We ran r2SCAN+U on La15Cu16PdO48 (space group Cm) (remark: the magnetic order is undecided) and found that its maximum on-site magnetic moment is 0.81 μ_B and its magnetization is 0.01 T. Experimentally, BaFeO2.5 (monoclinic vacancy-ordered perovskite, P21/c) has an ordered moment of 4.2 μB (for Fe, 300 K, neutron powder diffraction). We ran r2SCAN+U on Fe2Ba2O5 (space group P21, monoclinic) and found that its maximum on-site magnetic moment is 3.81 μ_B, its magnetization is 0.00 T and its ferromagnetic stabilization energy relative to the lowest competing magnetic order is -249 meV per magnetic atom. When Pt2IrCo2 (space group I4/mmm, tetragonal) is calculated with r2SCAN, the maximum on-site magnetic moment is 2.11 μ_B, the magnetization is 0.00 T, the Fermi-level spin polarization magnitude is 0.00 % and the ferromagnetic stabilization energy relative to the lowest competing magnetic order is -9 meV per magnetic atom. When Ir3YbGe2 (space group Imma, orthorhombic) is calculated with r2SCAN, the maximum on-site magnetic moment is 0.38 μ_B, the magnetization is 0.00 T, the Fermi-level spin polarization magnitude is 0.00 % and the ferromagnetic stabilization energy relative to the lowest competing magnetic order is -12 meV per magnetic atom. When CoHfH2 (space group Pnma, orthorhombic) is calculated with r2SCAN, the maximum on-site magnetic moment is 1.10 μ_B, the magnetization is 0.32 T, the Fermi-level spin polarization magnitude is 75 % and the ferromagnetic stabilization energy relative to the lowest competing magnetic order is 26.5 meV per magnetic atom. When V7TiAl7BO28 (space group P1, triclinic) is calculated with HSE06 (remark: the magnetic order is undecided), the maximum on-site magnetic moment is 1.42 μ_B, the magnetization is 0.17 T and the ferromagnetic stabilization energy relative to the lowest competing magnetic order is 0.0 meV per magnetic atom. When inverse spinel Ga2NiO4 (space group Imma, orthorhombic) is calculated with r2SCAN+U+rVV10, the maximum on-site magnetic moment is 1.68 μ_B and the magnetization is 0.00 T. When MoFeLaSrO6 (space group P21, monoclinic) is calculated with r2SCAN, the maximum on-site magnetic moment is 3.67 μ_B, the magnetization is 0.28 T, the Fermi-level spin polarization magnitude is 100 % and the ferromagnetic stabilization energy relative to the lowest competing magnetic order is 8 meV per magnetic atom. When RbNb4O10 (space group P21/c) is calculated with r2SCAN (remark: the magnetic order is undecided), the maximum on-site magnetic moment is 0.11 μ_B, the magnetization is 0.04 T, the Fermi-level spin polarization magnitude is 38 % and the ferromagnetic stabilization energy relative to the lowest competing magnetic order is 3 meV per magnetic atom. When MnLi31O8SCl15 (space group P4mm, tetragonal) is calculated with PBE0 (remark: the magnetic order is undecided), the maximum on-site magnetic moment is 4.01 μ_B and the magnetization is 0.08 T. When TcPt14LiO16 (space group P-1, triclinic) is calculated with r2SCAN (remark: the magnetic order is undecided), the maximum on-site magnetic moment is 2.09 μ_B, the magnetization is 0.11 T and the ferromagnetic stabilization energy relative to the lowest competing magnetic order is -7 meV per magnetic atom. When Os5Gd2NaSi5 (space group P4/nmm, tetragonal) is calculated with r2SCAN (remark: the magnetic order is undecided), the maximum on-site magnetic moment is 7.09 μ_B, the magnetization is 0.74 T, the Fermi-level spin polarization magnitude is 4 % and the ferromagnetic stabilization energy relative to the lowest competing magnetic order is 0.0 meV per magnetic atom. When ThMgGd2O6 (space group Cmc21, orthorhombic) is calculated with r2SCAN, the maximum on-site magnetic moment is 6.86 μ_B, the magnetization is 0.00 T and the ferromagnetic stabilization energy relative to the lowest competing magnetic order is -1.4 meV per magnetic atom. We ran r2SCAN on Ta2FeCu3Cs6Se4S8 (space group Fddd, orthorhombic) and found that its maximum on-site magnetic moment is 2.90 μ_B, its magnetization is 0.05 T, its Fermi-level spin polarization magnitude is 100 % and its ferromagnetic stabilization energy relative to the lowest competing magnetic order is 11 meV per magnetic atom. When Cs4Mo4(TeO4)(SO4)7 (space group P3) is calculated with r2SCAN+U (remark: the magnetic order is undecided), the maximum on-site magnetic moment is 1.80 μ_B, the magnetization is 0.18 T and the ferromagnetic stabilization energy relative to the lowest competing magnetic order is 0.0 meV per magnetic atom. When Ni3Se8 (space group R-3, rhombohedral) is calculated with r2SCAN (remark: the magnetic order is undecided), the maximum on-site magnetic moment is 1.01 μ_B, the magnetization is 0.05 T, the Fermi-level spin polarization magnitude is 40 % and the ferromagnetic stabilization energy relative to the lowest competing magnetic order is -45 meV per magnetic atom. We ran r2SCAN on Pb2Ru2Ti3 (space group I4/mmm, tetragonal) (remark: the magnetic order is undecided) and found that its maximum on-site magnetic moment is 0.47 μ_B, its magnetization is 0.12 T, its Fermi-level spin polarization magnitude is 6 % and its ferromagnetic stabilization energy relative to the lowest competing magnetic order is 1 meV per magnetic atom. When Fe5Si (space group P-3m1, trigonal) is calculated with r2SCAN, the maximum on-site magnetic moment is 2.73 μ_B, the magnetization is 2.11 T, the Fermi-level spin polarization magnitude is 48 % and the ferromagnetic stabilization energy relative to the lowest competing magnetic order is 52 meV per magnetic atom. We ran r2SCAN on Ga3Rh8Ti5 (space group Cm, monoclinic) (remark: the magnetic order is undecided) and found that its maximum on-site magnetic moment is 0.19 μ_B, its magnetization is 0.00 T, its Fermi-level spin polarization magnitude is 0.00 % and its ferromagnetic stabilization energy relative to the lowest competing magnetic order is -3.3 meV per magnetic atom. We ran r2SCAN+U on Cu2PbO4 (space group I41/a, tetragonal) and found that its maximum on-site magnetic moment is 0.63 μ_B, its magnetization is 0.00 T and its ferromagnetic stabilization energy relative to the lowest competing magnetic order is -5.2 meV per magnetic atom. When Hg2AgZr5 (space group P-4m2, tetragonal) is calculated with r2SCAN, the maximum on-site magnetic moment is 0.70 μ_B, the magnetization is 0.20 T and the Fermi-level spin polarization magnitude is 8 %. When Mn3Y2Te3O18 (space group R-3c, rhombohedral) is calculated with r2SCAN+rVV10 (remark: the magnetic order is undecided), the maximum on-site magnetic moment is 2.43 μ_B, the magnetization is 0.00 T and the ferromagnetic stabilization energy relative to the lowest competing magnetic order is -3 meV per magnetic atom. We ran r2SCAN on Ag6PtF12 (space group R-3) and found that its maximum on-site magnetic moment is 0.21 μ_B, its magnetization is 0.08 T, its Fermi-level spin polarization magnitude is 100 % and its ferromagnetic stabilization energy relative to the lowest competing magnetic order is 6 meV per magnetic atom. When NaSn6Ge24MoTe32 (space group P1, triclinic) is calculated with r2SCAN+rVV10 (remark: the magnetic order is undecided), the maximum on-site magnetic moment is 2.19 μ_B, the magnetization is 0.02 T and the ferromagnetic stabilization energy relative to the lowest competing magnetic order is 0.0 meV per magnetic atom.